## rock-salt LaSb in Fm-3m
the RPA on the bulk modulus (on r2SCAN's orbitals) results
bulk modulus by the RPA: 60 GPa
lab value: bulk modulus = 71.5 GPa (powder, high-pressure X-ray diffraction)

## LuVO3 perovskite
HSE results
density: 8.32 g/cm³
energy above competing phases: -10 meV/atom

## RbAgTe in P63/mmc
the relaxation of a second structure type (r2SCAN+rVV10) results
theoretical change of the functional's gap to the half-Heusler form: 0.10 eV
change of volume to the half-Heusler form: -4.4 %

## MnCo5Ga2 in P4/mmm, tetragonal, double counting: fixed, bands: r2scan, kelvin: 600
r2SCAN+DMFT at 600 K with a fixed double counting, paramagnetic results
paramagnet's gap by DMFT: 0.0 eV
paramagnet's largest lasting local moment along one axis by DMFT: 3.37 μB
largest instantaneous local moment along one axis by DMFT: 3.57 μB

## Ti3Se4 in Cmmm, no spin
r²SCAN results
volume: 19.6 Å³/atom

## B33 HfNi in Cmcm
r²SCAN results
density: 12.32 g/cm³
energy above competing phases: -75 meV/atom
cohesive energy: 6.01 eV/atom
states at Fermi level: 0.56 per eV per atom

## Ba3MnN3 in P63/m, hexagonal, (0001)-oriented surface
r²SCAN results
surface energy: 0.49 J/m2

## AlSbO4 in I-4
AFQMC on cohesion (against r2SCAN) results
correction by AFQMC to the cohesive energy: 0.00 eV per atom